Within r2SCAN, AgCu2SnSe4 (I-42m) is found to have a lattice constant a of 5.792 Å and a lattice constant c of 11.39 Å.
Within r2SCAN, Zn_Al (8-fold site) in NbCo2Al3 (P4/mmm) (substituted fraction x = 1/12) is found to have a lattice constant a of 2.842 Å, a lattice constant c of 9.667 Å, an avg. dopant–NN distance (8 neighbors) of 2.474 Å and a relative change in volume per atom of 0.004 %.
beta-KP2BiSe6 was studied in HSE06, where its lattice constant a equals 7.032 Å, its unit cell dimension b equals 7.946 Å and its lattice constant c equals 10.44 Å.
Within PBEsol, Au_Pt in HfCoPt2 (P4/mmm) (25% Au-doped) is found to have a lattice constant a of 3.870 Å, a lattice constant c of 3.964 Å, an avg. dopant–NN distance (12 neighbors) of 2.759 Å and a relative change in volume per atom of 1.399 %.
Within r2SCAN, Ag_Pd (site 2 of 3) in La2ScPd4Sb3 (P-4m2) (25% Ag-doped) is found to have a lattice constant a of 4.454 Å, a lattice constant c of 11.67 Å, an avg. dopant–NN distance (4 neighbors) of 2.765 Å and a relative change in volume per atom of 1.918 %.
Cl substituting for Se (site 5 of 7) in Hf2Ta2Se7Te (Pm) (1 in 14) was studied in r²SCAN+D3(BJ), where its lattice constant a equals 6.274 Å, its unit cell dimension b equals 3.626 Å, its lattice constant c equals 12.72 Å, its avg. dopant–NN distance (3 neighbors) equals 2.617 Å and its relative change in volume per atom equals -0.666 %.
When KTe (P63/mmc) is measured, a = 5.654, c = 12.339 Å (diffraction). KTe (P63/mmc) was studied in r2SCAN, where its lattice constant a equals 5.605 Å and its lattice constant c equals 12.38 Å.
Within r²SCAN+D3(BJ), Sb_W (site 2 of 2) in Nb2W2S7Te (P3m1) (substituted fraction x = 1/6) is found to have a lattice constant a of 3.348 Å, a lattice constant c of 24.86 Å, an avg. dopant–NN distance (6 neighbors) of 2.641 Å and a relative change in volume per atom of 3.461 %.
Cu substituting for Si in YSi2 (P6/mmm) (1 in 16) was studied in r2SCAN, where its lattice constant a equals 4.048 Å, its lattice constant c equals 4.001 Å, its avg. dopant–NN distance (3 neighbors) equals 2.294 Å and its relative change in volume per atom equals -1.171 %.
P_Se in CdZn2SSe2 (I-4m2) (substituted fraction x = 1/10) was studied in r2SCAN, where its lattice constant a equals 3.993 Å, its lattice constant c equals 17.51 Å, its avg. dopant–NN distance (4 neighbors) equals 2.431 Å and its relative change in volume per atom equals -0.902 %.
La2Ru3Fe (R-3m) was studied in PBEsol, where its lattice constant a equals 5.456 Å and its lattice constant c equals 12.45 Å.
Within r2SCAN, Ti_Hf in tetragonal strontium hafnate (I4/mcm) (substituted fraction x = 1/6) is found to have a lattice constant a of 5.705 Å, a lattice constant c of 8.220 Å, an avg. dopant–NN distance (6 neighbors) of 1.978 Å and a relative change in volume per atom of -2.191 %.
Within r2SCAN, Au_Ge in ilmenite-type magnesium metagermanate (R-3) (substituted fraction x = 1/14) is found to have a lattice constant a of 4.973 Å, a lattice constant c of 13.76 Å, an avg. dopant–NN distance (6 neighbors) of 2.069 Å and a relative change in volume per atom of 1.297 %.
Cl_S in Ti7As2S2 (Imm2) (substituted fraction x = 1/6) was studied in r2SCAN, where its lattice constant a equals 3.353 Å, its unit cell dimension b equals 12.97 Å, its lattice constant c equals 7.762 Å, its avg. dopant–NN distance (8 neighbors) equals 2.560 Å and its relative change in volume per atom equals 0.215 %.
Cu_Pt in Co4Pt4Ni (I4/mmm) (substituted fraction x = 1/12) was studied in PBEsol, where its lattice constant a equals 7.887 Å, its lattice constant c equals 3.632 Å, its avg. dopant–NN distance (12 neighbors) equals 2.612 Å and its relative change in volume per atom equals -1.061 %.
Within r2SCAN, Ba2CaPt7Al2 (R-3m) is found to have a lattice constant a of 5.625 Å and a lattice constant c of 25.89 Å.
Y_Zr in Zr2MoFe3 (R-3m) (substituted fraction x = 1/12) was studied in r2SCAN, where its lattice constant a equals 5.107 Å, its lattice constant c equals 12.59 Å, its avg. dopant–NN distance (16 neighbors) equals 3.060 Å and its relative change in volume per atom equals 0.762 %.
Sn_Se in wurtzite magnesium selenide (P6_3mc) (substituted fraction x = 1/24) was studied in r2SCAN, where its lattice constant a equals 4.252 Å, its lattice constant c equals 6.821 Å, its avg. dopant–NN distance (4 neighbors) equals 2.832 Å and its relative change in volume per atom equals 1.510 %.
DyAgPb (P63mc) was studied in PBEsol, where its lattice constant a equals 4.756 Å, its lattice constant c equals 7.466 Å, its D_calc equals 10.84 g/cc, its average nearest-neighbour interatomic distance equals 2.918 Å and its minimum atomic pair distance r_min equals 2.829 Å.
LaCr6S8 (R-3) was studied in r2SCAN, where its lattice constant a equals 8.793 Å and its lattice constant c equals 11.07 Å.
Within r2SCAN, ScTiPd6 (P4/mmm) is found to have a lattice constant a of 3.933 Å and a lattice constant c of 7.862 Å.
In the lab, In2Te3 (F-43m) shows a density of 5.78 g/cm³ (300 K). Within rVV10, In2Te3 (indium(III) telluride) (P1) is found to have a lattice constant a of 4.359 Å, a unit cell dimension b of 4.441 Å, a lattice constant c of 10.22 Å, a D_calc of 5.897 g/cc, an average nearest-neighbour interatomic distance of 2.875 Å and an average spacing between adjacent layers of 10.21 Å.
Within r2SCAN, Cd_Al in CrCuAl (P4/nmm) (substituted fraction x = 1/8) is found to have a lattice constant a of 2.956 Å, a lattice constant c of 8.615 Å, an avg. dopant–NN distance (14 neighbors) of 2.771 Å and a relative change in volume per atom of 2.114 %.
O substituting for S in MgCdZn2S4 (I-42m) (1 in 20) was studied in r2SCAN, where its lattice constant a equals 5.504 Å, its lattice constant c equals 11.16 Å, its avg. dopant–NN distance (4 neighbors) equals 2.093 Å and its relative change in volume per atom equals -2.576 %.
Within PBEsol, FeCoPtNi5 (P4/mmm) is found to have a lattice constant a of 3.551 Å and a lattice constant c of 7.086 Å.
Within r2SCAN, Co_Zn in chalcopyrite zinc silicon phosphide (substituted fraction x = 1/8) is found to have a lattice constant a of 5.362 Å, a lattice constant c of 10.44 Å, an avg. dopant–NN distance (4 neighbors) of 2.295 Å and a relative change in volume per atom of -0.617 %.
Mo_Ti in NiAs-type titanium monoselenide (substituted fraction x = 1/18) was studied in r2SCAN, where its lattice constant a equals 3.428 Å, its lattice constant c equals 6.729 Å, its avg. dopant–NN distance (6 neighbors) equals 2.616 Å and its relative change in volume per atom equals -0.190 %.
P_N in CrMo2CN2 (P-6m2) (substituted fraction x = 1/8) was studied in r2SCAN (remark: doubtful: the cells may be in different spin or electronic states, so their differences needn't come from the stated change), where its lattice constant a equals 2.897 Å, its lattice constant c equals 8.320 Å and its relative change in volume per atom equals 6.017 %.
Ga3NPAs (P3m1) was studied in r2SCAN, where its lattice constant a equals 3.702 Å and its lattice constant c equals 18.10 Å.
When Cs4IrO4 (C2/m) is measured, b = 6.716, c = 6.604 Å (single crystal, X-ray diffraction, on the paper's own axes). Cs4IrO4 (C2/m) was studied in PBEsol, where its lattice constant a equals 10.33 Å, its unit cell dimension b equals 6.639 Å, its lattice constant c equals 6.662 Å, its D_calc equals 6.065 g/cc, its average nearest-neighbour interatomic distance equals 2.370 Å and its ∠(a, c) of the conventional cell equals 109.2 deg.
La4Pt3Cu (Pmm2) was studied in r2SCAN, where its lattice constant a equals 3.999 Å, its unit cell dimension b equals 4.536 Å and its lattice constant c equals 11.17 Å.
In experiments on Ta2PdS6 (C2/m), a = 11.787, b = 3.272, c = 9.971 Å (diffraction, on the paper's own axes). Ta2PdS6 (C2/m) was studied in r²SCAN+D3(BJ), where its lattice constant a equals 11.84 Å, its unit cell dimension b equals 3.276 Å, its lattice constant c equals 9.963 Å and its ∠(a, c) of the conventional cell equals 115.5 deg.